crystal	space group	case	measured	functional	remark	result
As1 P1 Sr2 Zn1	Cmc2₁	(110) slab, 12.2 Å slab	-	HSE06	-	VBM depth below vacuum 2.98 eV
barium zirconium tantalum oxide (Ba₂ZrTaO₆)	Fm-3m	-	-	PBEsol	-	ΔHf -3.19 eV/atom
Ta-Pt compound Ta₂Pt	I4/mcm	(101) slab, 12.0 Å slab	-	mTASK	-	theoretical bandgap energy 0.00 eV
uranium cobalt germanide (UCo₂Ge₂)	I4/mmm	Mn_Co center, 1/10 substitution	-	LDA	doubtful	DOS within ~0.4 eV of EF 1.822 states/eV per atom; spin polarization ratio near the Fermi energy 50.39 %; total spin magnetic moment of the cell 10.97 μB; maximum site-projected spin moment 1.507 μB
HfCu2In	-	(110) film, about 9 Å thick, with Ni for the outermost Cu	-	r²SCAN	-	DOS within ~0.2 eV of EF 0.570 states/eV per atom
K2H2SeS	P1	-	-	r²SCAN	-	conduction-band effective mass 0.49 m0
ordered Mg₀.₅Zn₀.₅S	P3m1	(11-20) slab, 9.7 Å slab	-	HSE06	-	E_surf 0.48 J m-2
Nb2Mo6C3N5	P3m1	-	-	PET-OMat-S (machine-learned potential)	-	ΔHf -0.44 eV/atom
Nb-Ni compound NbNi₅	F-43m	-	-	HSE06	-	ΔHf -0.06 eV/atom
Ti-Rh-Al compound TiRh₄Al₅	P4/mmm	(110) slab, 6.3 Å slab	-	r²SCAN	-	workfunction 4.63 eV
Cd3 S1 Se2	P6₃mc	-	-	HSEsol	-	theoretical Eg (direct) 1.484 eV
As1 Te2	P-3m1	-	-	HLE17	doubtful	Fermi-surface average of vF 8.565 10⁵ m/s
CuGa2Te4	I-42m	(101) surface, 5.2 Å film	-	vdW-DF-cx	doubtful	workfunction 5.10 eV
ScNiP	Pnma	(100) surface, 12.5 Å film	-	OFR2	doubtful: it includes the strain energy of another functional's geometry	E_surf 2.21 J m-2
V-Ru-Ga compound V₅RuGa₂	P-4m2	Fe_V center (site 1 of 2), 1/20 substitution	-	PBEsol	-	DOS within ~0.4 eV of EF 0.901 states/eV per atom
ordered Hf₀.₅Zr₀.₅S₁.₅Te₀.₅	P2/m	Vac_Hf⁰ center (12-fold site), relative to the pure elements, supercell of 24 atoms	-	optB88-vdW	doubtful: it includes the strain energy of another functional's geometry	ΔEf 5.32 eV
cubic BaZrO₃	Pm-3m	-	volume = 14.73 Å³/atom (diffraction)	r²SCAN	-	V/N 14.9 A^3/atom
Ge1 Sc2 Te1	R-3m	Sb_Te center, 1/7 substitution	-	PBEsol	-	substitutional energy 1.03 eV
indium gallium phosphide (In₆GaP₇)	Imm2	Cuᵢ⁰ center, supercell of 28 atoms	-	r²SCAN	-	maximum host-atom displacement 0.156 Å
sodium magnesium aluminum sulfide (NaMg₂AlS₄)	I-42m	(100) slab, 9.0 Å slab	-	WC	-	conduction band minimum below the vacuum level 3.58 eV
Ti2VSi6	C222	neutral Ti vacancy, 36-atom cell, from the pure elements	-	r²SCAN	-	ΔEf 4.06 eV
Mn-Ni compound Mn₅Ni	P-62m	-	-	MEAM (force field)	-	Voigt–Reuss–Hill shear modulus 44.91 GPa; Hill-averaged Young's modulus 121.8 GPa; c11 206.3 GPa; c12 114.7 GPa; c13 101.4 GPa; c33 219.6 GPa
ordered Hf₀.₅Zr₀.₂₅Ti₀.₂₅N	P3m1	S_N center (next to 6 Hf), 1/16 substitution	-	TM	doubtful: it includes the strain energy of another functional's geometry	substitutional energy 2.71 eV
Co-Ni compound Co₇Ni	Fm-3m	-	-	PBEsol	-	DOS within ~0.4 eV of EF 1.125 states/eV per atom; spin polarization ratio near the Fermi energy -62.89 %; maximum site-projected spin moment 1.622 μB; alloy formation energy referenced to the Fm-3m phases of nickel and cobalt -2.770 meV atom⁻¹
Zr3In2Al	P4/mmm	neutral H interstitial, 24-atom cell, from the pure elements	-	HSE06	doubtful: it includes the strain energy of another functional's geometry	ΔEf -0.09 eV
cadmium iodide (CdI₂)	P-3m1	atomically thin sheet, 2 layers thick	-	rVV10	-	conduction band minimum below the vacuum level 4.26 eV
ordered Ba₀.₅Sr₁.₅MgSi₂O₇	Cm	-	-	SevenNet-0 (machine-learned potential)	-	transverse sound velocity vt of the polycrystalline aggregate 3.300 km/s; elastic Debye temperature θD 448.1 K
Hf-Ga compound Hf₂Ga₅	P4/mbm	-	-	MACE-MPA-0 (machine-learned potential)	-	min. optical phonon freq. at Γ (imag. as negative) 36.70 cm⁻¹
La1 Pd2 Rh1 Sn3 Y2	Amm2	-	-	PET-OMat-S (machine-learned potential)	-	Voigt–Reuss–Hill shear modulus 32.96 GPa; Hill-averaged Young's modulus 88.30 GPa; Poisson's ratio (Hill) 0.340; vL (polycrystal) 4.091 km/s; transverse sound velocity vt of the polycrystalline aggregate 2.017 km/s; elastic Debye temperature θD 238.8 K
Bi2 S2 Se1	Immm	-	-	HISS	-	theoretical Eg (direct) 1.668 eV
tetragonal YC2	I4/mmm	(001) surface, 6.1 Å film	-	HSE06	-	DOS within ~0.2 eV of EF 0.251 states/eV per atom
copper selenide (CuSe₂)	P6₃/mmc	-	-	r²SCAN	-	unit cell dimension a 3.838 Å; c lattice constant 9.744 Å; calculated density 5.918 g/cm3; average nearest-neighbor distance ⟨dNN⟩ 2.421 Å; shortest nearest-neighbor distance 2.358 Å